- manganese telluride (MnTe) in P6₃/mmc, +1% axial strain in the [112̄0] direction: DFT (PBEsol) (remark: not the ground state; doubtful) atomic volume 20.9 A^3/atom [experiment: unstrained MnTe (Fm-3m): volume 26.73 Å³/atom (diffraction)]
- O8 V1 W1 Zr2 in Cmmm, biaxial ε_∥ = -1.5%, (001) plane: DFT (r2SCAN) atomic volume 11.8 A^3/atom
- O3 Sn1 Zr1 in Pm3̄m: DFT (r2SCAN) atomic volume 14.2 A^3/atom
- γ-silicon nitride in Fd3̄m: DFT (LDA) atomic volume 8.2 A^3/atom [experiment: Si3N4 (P63/m): volume 10.42 Å³/atom (diffraction)]
- hexagonal Co2Ge in P63/mmc, at 8 GPa: PET-MAD-S 1.6 (machine-learned potential) atomic volume 10.7 A^3/atom
- In1 Sc1 Se3 in P6₃/mmc: MACE-MPA-0 (machine-learned potential) atomic volume 27.3 A^3/atom
- AlBAs2 in P-6m2: r2SCAN+D3(BJ) (remark: doubtful: it relaxed to a cell whose proportions differ from the given one's by over 8%) atomic volume 23.0 A^3/atom
- Cd2AsI in P-6m2: DFT (PBEsol) atomic volume 26.3 A^3/atom
- Al9 Co2 Eu1 in P6/mmm, under 15 GPa pressure: DFT (PBE) atomic volume 15.2 A^3/atom [experiment: Al9 Co2 Eu1 (P6/mmm) at ambient pressure: volume 17.40 Å³/atom (293 K, diffraction)]
- As2 Ge2 Te5 in P3̄m1, under 6 GPa pressure: rev-vdW-DF2 atomic volume 24.9 A^3/atom
- In2 Se1 Te1 in P6̄m2, biaxial ε_∥ = +3%, (0001) plane: r2SCAN+D3(BJ) atomic volume 34.0 A^3/atom
- Mn2 Pb1 Sb1 in P6̄m2, biaxial ε_∥ = +1%, (0001) plane: DFT (PBE) atomic volume 21.6 A^3/atom